formula; space group; system; method; remark; result; measured
clinopyroxene magnesium metagermanate; -; (001)-oriented surface, 7.6 Å slab; PBE0@PBE; -; theoretical band gap 4.45 eV; bulk MgGeO3 (Pbca): optical gap = 5.68 eV (polycrystal, 295 K, diffuse reflectance)
HfZrCrN3; P3m1; neutral Cr-on-Zr antisite, 36-atom cell; DFT (PBE); -; "density of states within about 0.4 eV of the Fermi level 0.338 states/eV per atom; spin polarisation near the Fermi level 13.45 %; net spin moment of the cell 3.252 μB; largest spin moment on one atom 2.300 μB"; -
In4GaP2As3; R3m; (11-20) surface, 6.3 Å film; DFT (PBEsol); -; surface energy 0.60 J/m2; -
monoclinic AlB3N2AsP; Cm, No. 8; -; PET-OMat-S (machine-learned potential); doubtful: the cell and its end members may not have kept one structure; energy of mixing from AlB3N2P2 and AlB3N2As2 in the Imm2 structure 5.773 meV/atom; -
trigonal Hf2SSe3; P3m1, No. 156; neutral vacancy on the selenium sublattice (V_Se) (site 1 of 6), simulation box of 36 atoms; PBE+D3(BJ); -; "mean outward shift of the defect site's first shell of neighbours 0.334 Å; largest shift of a host atom 0.358 Å"; -
Zr4CN3; Pm-3m; neutral C-on-N antisite, 32-atom cell; DFT (PBEsol); -; "mean outward shift of the defect site's first shell of neighbours -0.013 Å; largest shift of a host atom 0.019 Å"; -
t-tellurium; -; neutral fluorine interstitial defect (F_i), 27-atom host supercell, chemical potentials taken from the elemental phases; DFT-LDA; doubtful: it includes the strain energy of another functional's geometry; formation energy -1.97 eV; -
orthorhombic hafnium zirconium nitride (Hf2Zr3N5); Immm, No. 71; -; DFT-LDA; -; density of states within about 0.4 eV of the Fermi level 0.301 states/eV per atom; -
trigonal In2SeS; P3m1, No. 156; 2D slab, 2L; HSE06@PBE; -; theoretical smallest direct gap 1.947 eV; -
trigonal magnesium zinc oxide (MgZnO2); P3m1, No. 156; -; DFT-LDA; doubtful: it includes the strain energy of another functional's geometry; formation energy -2.34 eV/atom; -
intermetallic MgSn; -; film with its surfaces parallel to the (100) planes, around 11 Å in thickness, indices relative to the ordered structure's axes, outermost Mg exchanged for Ca; DFT-LDA; -; work function 2.95 eV; -
trigonal indium gallium selenide (In3GaSe4); P3m1, No. 156; neutral indium-on-gallium antisite defect (In_Ga) (site 2 of 2), 48-atom host supercell, chemical potentials taken from the elemental phases; PET-OMat-S+D3(BJ) (machine-learned potential); -; formation energy -0.04 eV; -
monoclinic W2As2IBr; Pm, No. 6; -; r2SCAN+D3(BJ); -; volume 22.3 Å³/atom; -
ilmenite-type nickel titanium trioxide; -; -; DFT-LDA; not the ground state; "theoretical widest gap near the Fermi level 0.632 eV; theoretical gap between filled and empty levels 0.632 eV"; -
C54 TiSi2; Fddd; (100) surface, 4.8 Å film; DFT (PBE); -; surface energy 1.94 J/m2; -
cubic indium mononitride (InN); F-43m, No. 216; (110)-oriented surface, 7.1 Å slab; revTPSS; doubtful: it includes the strain energy of another functional's geometry; surface energy 1.34 J/m2; -
trigonal Hf4TaS6Te4; P-3m1, No. 164; substitutional chlorine impurity at the tellurium site (Cl_Te) (site 2 of 2), 1 out of 16; rVV10; -; substitution energy -1.46 eV; -
trigonal Pb3STe2; P-3m1, No. 164; (10-10)-oriented surface, 15.6 Å slab; DFT (PBE); -; ionization energy 4.55 eV; -
TiMo3Al3; R3; -; revTPSS; -; density of states within about 0.4 eV of the Fermi level 0.789 states/eV per atom; -
monoclinic Be3ZnSTeSe2; Cm, No. 8; -; RPBE; doubtful; "shear modulus (Hill average) 41.21 GPa; Young's modulus (Hill average) 108.8 GPa; highest zone-centre vibration of the computed cell 753.2 cm⁻¹"; -
Ga4NP3; P-4m2; neutral P interstitial, 32-atom cell; DFT-LDA; doubtful; theoretical widest gap near the Fermi level 0.268 eV; -
rhombohedral GST-124 (GeSb2Te4); R-3m, No. 166; substitutional gallium impurity at the germanium site (Ga_Ge), 1 out of 4; PET-MAD-S 1.6 (machine-learned potential); -; substitution energy -0.57 eV; -
trigonal manganese silver iridium nitride (Mn9AgIr2N3); P-3m1, No. 164; -; PBE+rVV10L; doubtful: it includes the strain energy of another functional's geometry; formation energy -0.15 eV/atom; -
trigonal Ga3AsSb2; P3m1, No. 156; neutral vacancy on the antimony sublattice (V_Sb) (site 1 of 2), simulation box of 24 atoms; DFT (PBE); doubtful; density of states within about 0.4 eV of the Fermi level 0.165 states/eV per atom; -
TiSnS4; Imma; (110) surface, 5.1 Å film; DFT-LDA; -; electron affinity 5.43 eV; -
rhombohedral GeSiCSn; R3m, No. 160; (11-20)-oriented surface, 5.7 Å slab; DFT (PBEsol); -; density of states within about 0.2 eV of the Fermi level 0.468 states/eV per atom; -
orthorhombic PtNiGeSi; Pmn21, No. 31; (100)-oriented surface, 5.4 Å slab; DFT (PBE); -; density of states within about 0.2 eV of the Fermi level 0.563 states/eV per atom; -
Ga4AlSb5; R3m; (11-20) surface, 4.3 Å film; PBE0; -; theoretical smallest direct gap 2.525 eV; Al0.2Ga0.8Sb (alloy, F-43m): band gap = 0.94 eV (300 K, cast ingot, p-type 8.6e17 to 2.8e18 cm-3, optical)
B2 VMn; -; (110)-oriented surface, 4.1 Å slab; WC; doubtful; theoretical band gap 0.00 eV; -
chalcopyrite CGSe; -; neutral selenium self-interstitial (Se_i), 32-atom host supercell, chemical potentials taken from the elemental phases; PET-OMAD-S+D3(BJ) (machine-learned potential); -; formation energy 2.01 eV; -
orthorhombic NbWGeSi3; Amm2, No. 38; neutral vacancy on the silicon sublattice (V_Si) (next to 3 Ge, 3 Nb, 2 Si and 2 W), 36-atom host supercell, chemical potentials taken from the elemental phases; PET-OMAD-S (machine-learned potential); -; formation energy 2.33 eV; -
trigonal elemental selenium (Se); P3121, No. 152; neutral oxygen interstitial defect (O_i), 27-atom host supercell, chemical potentials taken from the elemental phases; PBE+D4; doubtful: it includes the strain energy of another functional's geometry; formation energy -0.03 eV; -